Compound  Space group  Method  Remark  Result  measured
rhombohedral Na₉Li₃BiNb₃O₁₆  R3m  HSE06 hybrid DFT  -  calculated direct band gap 3.88 eV  -
La3Al5O12  Ia-3d  HSE06 hybrid DFT  -  calculated direct band gap 5.20 eV  -
monoclinic Cu₂CdGeSe₃S  Cm  HSE06 hybrid DFT  -  calculated direct band gap 1.02 eV  -
tetragonal Ce₂Ho₃Pa₃O₁₆  P4̄m2  HSE06 hybrid DFT  4f levels left out  calculated direct band gap 3.63 eV  -
KNaBaCu4O8  Fmm2  r²SCAN+U  -  calculated direct band gap 1.39 eV  -
cubic CuGa₅O₈  F4̄3m  HSE06 hybrid DFT  -  calculated direct band gap 0.39 eV; calculated band gap including spin-orbit coupling 0.28 eV  -
monoclinic KNa₂CuAg₂As₂  C2/m  r2SCAN meta-GGA  -  calculated direct band gap 0.77 eV; calculated band gap including spin-orbit coupling 0.62 eV  -
hexagonal ordered WTe₀.₅Se₁.₅  P6₃/mmc  HSE06 hybrid DFT  -  calculated direct band gap 1.56 eV  -
monoclinic KSrCaYTe₄  P2/m  HSE06 hybrid DFT  -  calculated direct band gap 2.16 eV; calculated band gap including spin-orbit coupling 1.86 eV  -
V2O5  Pnma  HSE06 hybrid DFT  -  calculated direct band gap 3.75 eV  V2O5 (Pmmn): smallest direct gap = 2.3 eV (powder, diffuse reflectance)
monoclinic gallium arsenate (GaAsO₄)  P2/c  HSE06 hybrid DFT  -  calculated direct band gap 3.76 eV; calculated band gap including spin-orbit coupling 3.74 eV  -
normal spinel magnesium orthotitanate  -  HSE06 hybrid DFT  -  calculated direct band gap 6.40 eV; D_calc 3.64 g cm⁻³; signed distance to the hull of all other phases (positive above) -1 meV atom⁻¹  density = 3520 kg/m³ (cubic)
CuZnBeSi4BN8  Pmn21  HSE06 hybrid DFT  -  calculated direct band gap 4.56 eV; D_calc 4.37 g cm⁻³; signed distance to the hull of all other phases (positive above) 139 meV atom⁻¹  -
Ag3SbS3  P21/c  HSE06 hybrid DFT  -  calculated direct band gap 2.34 eV; calculated band gap including spin-orbit coupling 2.28 eV  Ag3SbS3 (pyrargyrite, R3c): band gap = 1.8 eV
trigonal Bi₈W₇Se₆S₂₀  P3  r²SCAN+rVV10  -  calculated direct band gap 0.32 eV  -
rhombohedral LiLu₂CuSe₄  R3m  HSE06 hybrid DFT  -  calculated direct band gap 2.61 eV; calculated band gap including spin-orbit coupling 1.88 eV  -